In2TiF6 (indium titanium fluoride) in No. 12, [001]–[010] shear strain: +1.5% by GGA-PBEsol => avg. NN distance rNN 2.014 Å, shortest bond length from Ti to its first coordination sphere 1.865 Å, maximum first-shell bond length around titanium 1.905 Å
Rb2SCl6 in No. 225, uniaxially strained by +1% along [111] by r²SCAN => static relative permittivity 7.9
Mg2ZnO3 (magnesium zinc oxide) in No. 139 by GGA-PBEsol => E_form -2.35 eV/atom
stannite Cu2MnSnS4 in I-42m, +1.5% biaxial strain in the (110) plane, other dimensions held by HSE => largest atomic spin magnetic moment 4.494 μ_B, strain energy 4.327 meV atom⁻¹, mean in-plane stress σ∥ (positive = tensile) 2.160 GPa [expt.: unstrained Cu2MnSnS4 (I-42m): ordered moment 4.28 μB (single crystal, for Mn, 2 K, single-crystal neutron diffraction)]